Calculated properties

Q: What does DFT (r2SCAN) give for hexagonal V₂TaC₂ in P6₃/mmc (spin-paired calculation)?
A: The shear modulus is 133 GPa and the elastic modulus (E) is 340 GPa.

Task: estimate the DFT (r2SCAN) result for SrCaSiO4 in P21/c.
Answer: average volume per atom 13 Å³ per atom
When SrCaSiO4 (Pna21) is measured, the volume is 13.21 Å³/atom (diffraction).

Q: What does hybrid DFT (HSE06) give for Ba3Th2O7 in I4/mmm?
A: The calculated direct band gap is 4.51 eV, the calculated band gap including spin-orbit coupling is 3.92 eV, the density is 6.98 g/cm³ and the formation energy ΔE_cp relative to the most competing phases is 89 meV/atom.

Task: estimate the r²SCAN+rVV10 result for BrCl in Cmcm (no spin).
Answer: calculated E_gap 1.9 eV

Q: What does DFT (r2SCAN) give for tetragonal Ni₅Co₂Si in I4/mmm (remark: the magnetic order is undecided)?
A: The maximum magnetic moment on an individual atom is 2.01 Bohr magnetons, the saturation magnetization is 0.80 T, the absolute spin polarisation at the Fermi level is 44 % and the energy by which FM order is favored over the best competing order is 2 meV per magnetic atom.

Task: estimate the DFT (r2SCAN) result for CsAu in P213.
Answer: average volume per atom 41 Å³ per atom
As measured, CsAu (Pm-3m) has a volume of 38.71 Å³/atom (diffraction).

Q: What does r²SCAN+U+rVV10 give for tetragonal MoFeCl₄ in P4̄2c?
A: The maximum magnetic moment on an individual atom is 3.52 Bohr magnetons and the saturation magnetization is 0.00 T.

Task: estimate the DFT (r2SCAN) result for hexagonal Ag₃TlO₃ in P6₃/m.
Answer: E_f -0.2 eV/atom

Task: estimate the DFT-PBE result for trigonal ScCuS₂ in P3m1.
Answer: magnetic moment 0.0 Bohr magnetons per atom

Q: What does r²SCAN+rVV10 give for rhombohedral ScSmRb₂Se₄ in R3̄m?
A: The average volume per atom is 29 Å³ per atom.

Q: What does r²SCAN+U give for Ra2TiReO6 in Cmm2?
A: The magnetic moment is 0.0 Bohr magnetons per atom.

Q: What does r²SCAN+U give for CoS2O6 in R-3?
A: The average volume per atom is 13 Å³ per atom.

Task: estimate the DFT (r2SCAN) result for tetragonal Fe₄BP in I422.
Answer: average volume per atom 10 Å³ per atom

Task: estimate the r²SCAN+U result for orthorhombic Cr₅Li₆Na₄F₂₄ in Fddd.
Answer: density 3.10 g/cm³ and formation energy ΔE_cp relative to the most competing phases 41 meV/atom

Task: estimate the r²SCAN+rVV10 with independent particles and HSE06's gap, at long wavelengths result for CsPbBiBr6 in P21 (gap: HSE06, wavelength: 589, thickness: 500).
Answer: static refractive index in the independent-particle approximation 2.14 and Δn(ω→0) in the IPA 0.030

Q: What does DFT (r2SCAN) give for trigonal Bi₂Mn₂Ra in P3̄m1?
A: The maximum magnetic moment on an individual atom is 4.38 Bohr magnetons, the saturation magnetization is 0.00 T and the energy by which FM order is favored over the best competing order is -164 meV per magnetic atom.